## MoPd3Si5 (P3m1), on the lattice of MoNi3Si5
r2SCAN+rVV10 results
calculated energy gap: 0.00 eV

## monoclinic Ti3PtSi4 (#6), +1.5% [001] uniaxial strain
DFT (PBEsol) results
mean atomic volume: 14.5 Å³ per atom

## triclinic AgCuGa2Te3Se (#1), P1 chemical order, 67% hetero-pairs
r2SCAN meta-GGA results
a: 6.066 Å
unit-cell parameter b: 6.100 Å
c lattice constant: 7.299 Å
mass per unit volume: 5.835 g cm⁻³
average nearest-neighbour interatomic distance: 2.527 Å

## cubic RuIr7 (#225)
r2SCAN meta-GGA results
average DOS within approximately ±0.2 eV of the Fermi level: 0.933 states/eV per atom

## NbTi2O6 (P-31m)
r2SCAN meta-GGA results
mean atomic volume: 10.7 Å³ per atom

## tetragonal Zn2ScPN4 (#82), at the lattice parameters of Zn2GaPN4
MACE-MPA-0 (machine-learned potential) results
incompressibility: 189 GPa

## monoclinic Sn3ZrS4Se4 (#10)
DFT-LDA results
remark: doubtful: the gap is so narrow that the bands may be crossed or inverted
calculated direct gap Eg,dir: 0.492 eV

## Sc5Ir4Ga (P4/mmm)
DFT (PBEsol) results
formation energy per atom: -0.95 eV atom⁻¹

## BaCu2Si (P63/mmc)
r2SCAN meta-GGA results
average DOS within approximately ±0.2 eV of the Fermi level: 0.378 states/eV per atom

## orthorhombic V2WO8 (#35), biaxially strained by +0.5% in the (001) plane
r2SCAN meta-GGA results
directional harmonic mean hole mass ⟨1/mh*⟩⁻¹: 1.876 m₀
E_strained − E_unstrained: 0.732 meV atom⁻¹
mean in-plane normal stress in the tension-positive convention: 2.044 GPa

## hexagonal Co3N, biaxially strained by -1.6% in the (10-10) plane
DFT (PBEsol) results
average DOS within approximately ±0.2 eV of the Fermi level: 1.200 states/eV per atom
spin polarisation of the electronic states near the Fermi level: -40.26 %
largest atomic spin magnetic moment: 0.824 μ_B
E_strained − E_unstrained: 5.689 meV atom⁻¹
mean in-plane normal stress in the tension-positive convention: -6.202 GPa

## Ta4CoCu3Al4 (Amm2), at 10 GPa
r2SCAN meta-GGA results
a: 7.893 Å
unit-cell parameter b: 4.933 Å
c lattice constant: 8.348 Å
mass per unit volume: 11.05 g cm⁻³
average nearest-neighbour interatomic distance: 2.501 Å
minimum first-shell distance around Co: 2.344 Å

## MnPt2 (I41/amd)
DFT (PBEsol) results
a: 3.851 Å
c lattice constant: 23.22 Å
mass per unit volume: 17.17 g cm⁻³
average nearest-neighbour interatomic distance: 2.698 Å

## W2Rh2CoAl5 (P-1), P-1 order
r2SCAN meta-GGA results
mean atomic volume: 13.8 Å³ per atom

## CuGa2SbSe2 (I-4m2)
r2SCAN meta-GGA results
formation energy per atom: -0.40 eV atom⁻¹

## HfTi3O8 (Cm)
r2SCAN meta-GGA results
conduction-band effective mass: 0.75 m₀

## Ba4HfSn2RuO12 (R-3m)
HSEsol results
magnetic moment: 0.10 Bohr magnetons per atom

## monoclinic VOI (#13)
vdW-DF-C09 results
remark: doubtful: it includes the strain energy of another functional's geometry
formation energy per atom: -1.87 eV atom⁻¹

## La4AsTe3 (R-3m)
OFR2 results
calculated energy gap: 0.00 eV

## hexagonal FeGe (P6/mmm)
r2SCAN+SOC results
magnetic moment: 1.11 Bohr magnetons per atom
experimental value: FeGe (B20, P213): saturation moment per atom = 0.5 μB (bulk, field-saturated helimagnet)

## NaCrSe2 (P-3m1), at 1.5 GPa
optPBE-vdW results
mean atomic volume: 20.6 Å³ per atom
experimental value: NaCrSe2 (R-3m) at ambient pressure: volume = 20.50 Å³/atom (300 K, diffraction)

## rhombohedral BiFeO3 (#161), under +5.4% shear between [0001] and [11-20]
LC-ωPBE results
calculated direct gap Eg,dir: 8.606 eV
largest atomic spin magnetic moment: 4.066 μ_B
experimental value: unstrained BiFeO3 (R3c): ordered moment = 3.75 μB (for Fe)

## monoclinic Sb2STe2 (#10), -2% [010] uniaxial strain
HLE17 results
strong-absorption onset (α = 10 μm⁻¹): 1.127 eV
optical reflectance for 589 nm light: 60.50 %
real refractive index (589 nm): 5.109
k at 589 nm: 3.797
real refractive index (193 nm): 1.167
k at 193 nm: 1.462

## NbWS4 (R3m)
r2SCAN+D3(BJ) results
formation energy per atom: -1.11 eV atom⁻¹

## Pt2NiAg3 (C2/m)
r2SCAN+rVV10 results
mean atomic volume: 15.1 Å³ per atom

## trigonal CrV2WN4 (#156), P3m1 chemical order, 14% hetero-pairs
SCAN results
remark: doubtful: it includes the strain energy of another functional's geometry
ΔE relative to the P-6m2 ordered structure (18% unlike pairs): 4.767 meV atom⁻¹

## monoclinic Hf2Te3SCl4 (#8)
DFT-LDA results
calculated direct gap Eg,dir: 0.838 eV

## tetragonal IrPtNi3Al5 (#99)
r2SCAN meta-GGA results
a: 2.912 Å
c lattice constant: 14.89 Å
mass per unit volume: 9.185 g cm⁻³
average nearest-neighbour interatomic distance: 2.524 Å
minimum first-shell distance around Al: 2.486 Å
longest center-to-vertex distance in the Al coordination polyhedron: 3.354 Å

## tetragonal Ru2CoNiAl4 (#99)
r2SCAN meta-GGA results
formation energy per atom: -0.67 eV atom⁻¹

## orthorhombic Co4PtPdNi2 (#65), at 10 GPa
PET-OMat-S (machine-learned potential) results
incompressibility: 205 GPa

## tetragonal HgMg4S5 (#82)
PET-OMat-S+D3(BJ) (machine-learned potential) results
second-order elastic constant C44: 25.44 GPa
Poisson's ratio (Voigt–Reuss–Hill average): 0.368
longitudinal sound speed in the polycrystalline material: 4.951 km s⁻¹
transverse elastic wave velocity in the polycrystal: 2.262 km s⁻¹
Debye temperature ΘD from the average sound velocity: 267.3 K

## NbWMoS6 (P3m1)
HSE06+D3(BJ) results
softest optical mode frequency at q = 0 (negative if unstable): 33.27 cm^-1